Simulation summary

Pb3Sn2SeTe4 [I4mm] by HSE06 → theoretical smallest valence-to-conduction band gap at the same k-point 0.543 eV
InGa7Se6S2 [P3m1], +2% uniaxial strain along [11-20], other dimensions held by r2SCAN+D3(BJ)-ATM → theoretical smallest valence-to-conduction band gap at the same k-point 1.191 eV
MgO, under biaxial strain of +3.6% in the (110) plane, other dimensions fixed by BEEF-vdW → theoretical smallest valence-to-conduction band gap at the same k-point 3.870 eV; vs measured: unstrained MgO (rock-salt, Fm-3m): band gap = 7.8 eV (approximate)
InGa4Sb5 [I-4m2] by GW (G₀W₀@HSE06) → theoretical smallest valence-to-conduction band gap at the same k-point 0.839 eV
In3GaSe2S2 [R3m], +1% biaxial strain in the (0001) plane by N12-SX → theoretical smallest valence-to-conduction band gap at the same k-point 1.390 eV
Zr3SSe5 [P3m1], +2% (0001) biaxial strain by HSE06+D3(BJ) → theoretical smallest valence-to-conduction band gap at the same k-point 1.365 eV, energy difference ΔE with respect to the unstrained lattice 8.529 meV/atom, mean biaxial stress (tension positive) 2.831 GPa
Li5NBr2 [Immm] by M08-SO → theoretical smallest valence-to-conduction band gap at the same k-point 5.026 eV
InGaY4P6 [Cm] by HSE06 → theoretical smallest valence-to-conduction band gap at the same k-point 0.422 eV, hole conductivity effective mass (directional harmonic mean) 0.238 m0
Li2CdI4 [P-42m], under biaxial strain of +2.4% in the (001) plane, other dimensions fixed by B1WC → theoretical smallest valence-to-conduction band gap at the same k-point 3.623 eV
K2Sn2PSb [P3m1], constrained to the Rb2Sn2PSb lattice by HSE06 → theoretical smallest valence-to-conduction band gap at the same k-point 0.420 eV
YAgSeS [P3m1], +1% biaxial strain in the (0001) plane by r2SCANh → theoretical smallest valence-to-conduction band gap at the same k-point 2.762 eV
LaAgZnAs2 [P3m1] by r2SCAN → theoretical smallest valence-to-conduction band gap at the same k-point 0.558 eV
SrCaZrPbO6 [R3], uniaxially strained by +0.8% along [1-100] by GW (G₀W₀@PBEsol) → theoretical smallest valence-to-conduction band gap at the same k-point 3.697 eV
CuPt-ordered GaAlAs2, -0.75% (0001) biaxial strain by evGW0@r2SCAN → theoretical smallest valence-to-conduction band gap at the same k-point 2.128 eV
CdZn3O4 [Amm2], on the lattice of MgZn3O4 by HSE06 → theoretical smallest valence-to-conduction band gap at the same k-point 1.995 eV; vs measured: CdZn3O4 (alloy, P63mc): band gap = 2.46 eV (film, near-band-edge luminescence)
RbKAlF5 [Pmmm] by HISS+SOC → theoretical smallest valence-to-conduction band gap at the same k-point 9.623 eV